Simulation summary

SrCaCrF7 (space group Pnma) by r2SCAN+U (remark: without LO-TO splitting) => highest zone-center phonon frequency 606 cm⁻¹
O8S2ScTl (space group #164) by r2SCAN meta-GGA (remark: has imaginary modes; without LO-TO splitting) => highest zone-center phonon frequency 1282 cm⁻¹
F6InMoSr (space group #163) by r2SCAN+U (remark: has imaginary modes; without LO-TO splitting) => highest zone-center phonon frequency 489 cm⁻¹
BiO2Rb (space group #15) by r2SCAN meta-GGA (remark: without LO-TO splitting) => highest zone-center phonon frequency 553 cm⁻¹
P2S8SrTh (space group #135) by r2SCAN+rVV10 (remark: without LO-TO splitting) => highest zone-center phonon frequency 618 cm⁻¹
Ag3Bi3S8Sn (space group #166) by r2SCAN meta-GGA (remark: without LO-TO splitting) => highest zone-center phonon frequency 269 cm⁻¹
AsCuP (space group #14) by r2SCAN meta-GGA (remark: without LO-TO splitting) => highest zone-center phonon frequency 473 cm⁻¹
Ba2Se4V (space group #11) by r2SCAN+rVV10 (remark: without LO-TO splitting) => highest zone-center phonon frequency 372 cm⁻¹
AlCuF6K (space group #62) by r2SCAN meta-GGA (remark: has imaginary modes; without LO-TO splitting) => highest zone-center phonon frequency 684 cm⁻¹
CaP2Ru2 (space group #139) by r2SCAN meta-GGA (remark: without LO-TO splitting) => highest zone-center phonon frequency 380 cm⁻¹
BaO8P2Rh (space group #12) by r2SCAN meta-GGA (remark: without LO-TO splitting) => highest zone-center phonon frequency 1148 cm⁻¹
Tl2Pt2O7 (space group Fd-3m) by r2SCAN meta-GGA (remark: without LO-TO splitting) => highest zone-center phonon frequency 719 cm⁻¹
molybdenum(IV) oxide (space group #225) by r2SCAN+U (remark: without LO-TO splitting) => highest zone-center phonon frequency 607 cm⁻¹ [experiment: MoO2 (monoclinic, P21/c): highest zone-centre phonon 740 cm⁻¹ (film, Raman spectroscopy)]
Cs2Pt3NpS6 (space group Fmmm) by r2SCAN+rVV10 (remark: has imaginary modes; without LO-TO splitting) => highest zone-center phonon frequency 376 cm⁻¹
caesium aluminate (space group #227) by r2SCAN meta-GGA (remark: without LO-TO splitting) => highest zone-center phonon frequency 902 cm⁻¹
uranyl(VI) iodate (space group #14) by r2SCAN meta-GGA (remark: without LO-TO splitting) => highest zone-center phonon frequency 909 cm⁻¹
Rb2RuO4 (space group Pnma) by r2SCAN meta-GGA (remark: has imaginary modes; without LO-TO splitting) => highest zone-center phonon frequency 853 cm⁻¹
BiInGeO5 (space group C2/c) by r2SCAN meta-GGA (remark: has imaginary modes; without LO-TO splitting) => highest zone-center phonon frequency 779 cm⁻¹
NH4In(C2O4)2·2H2O (space group #180) by r2SCAN+rVV10 (remark: without LO-TO splitting) => highest zone-center phonon frequency 3629 cm⁻¹
Bi2MnO6Pd (space group #146) by r2SCAN+U (remark: without LO-TO splitting) => highest zone-center phonon frequency 534 cm⁻¹
B2Fe3U (space group #191) by r2SCAN meta-GGA (remark: without LO-TO splitting) => highest zone-center phonon frequency 614 cm⁻¹
AuBaLaSSe2 (space group #63) by r2SCAN+rVV10 (remark: without LO-TO splitting) => highest zone-center phonon frequency 263 cm⁻¹
TlV5S8 (space group Cm) by r2SCAN meta-GGA (remark: without LO-TO splitting) => highest zone-center phonon frequency 401 cm⁻¹
Ba2O3Pd (space group #71) by r2SCAN meta-GGA (remark: without LO-TO splitting) => highest zone-center phonon frequency 504 cm⁻¹